Calculated properties

Within GGA-PBEsol, TaGa (space group No. 123) is found to have a cell volume per atom of 16.2 Å^3/atom.

Fe3Rh3AsP2 (space group Pm) (+0.75% uniaxial strain along [010]) was studied in MACE-MPA-0 (machine-learned potential), where its cell volume per atom equals 13.1 Å^3/atom.

Within GGA-PBE, Cs<sub>2</sub>Zn<sub>3</sub>N<sub>2</sub>Se (space group No. 191) is found to have a cell volume per atom of 30.9 Å^3/atom.

CaZn<sub>2</sub>NSb (space group No. 47) (at a pressure of 4.5 GPa) was studied in GGA-PBEsol, where its cell volume per atom equals 16.5 Å^3/atom.

KNaPt4Se3S3 (space group Cm) (-0.8% biaxial strain in the (001) plane) was studied in PET-OMAD-S+D3(BJ) (machine-learned potential), where its cell volume per atom equals 20.7 Å^3/atom.

YSc<sub>5</sub>N<sub>6</sub> (space group No. 47) (-0.8% (001) biaxial strain) was studied in r²SCAN, where its cell volume per atom equals 11.9 Å^3/atom.

In the lab, SnSe2 (P-3m1) shows a volume of 25.73 Å³/atom (diffraction). tin diselenide (space group No. 227) was studied in SCAN, where its cell volume per atom equals 27.0 Å^3/atom.

PbSiAs<sub>2</sub> (space group No. 160) was studied in r²SCAN+rVV10, where its cell volume per atom equals 29.0 Å^3/atom.

Hf3ZrO8 (space group C222) was studied in GGA-PBEsol, where its cell volume per atom equals 13.9 Å^3/atom.

Within GGA-PBEsol, Na<sub>2</sub>TaNbO<sub>6</sub> (space group No. 225) (at a pressure of 12 GPa) is found to have a cell volume per atom of 11.6 Å^3/atom.

Within PET-OMAD-S (machine-learned potential), La<sub>5</sub>Sn<sub>3</sub> (space group No. 193) (remark: doubtful: it relaxed to a cell whose proportions differ from the given one's by over 8%) is found to have a cell volume per atom of 32.2 Å^3/atom.

Ge2Y2O5 (space group P-3m1) was studied in DFT-LDA, where its cell volume per atom equals 13.9 Å^3/atom.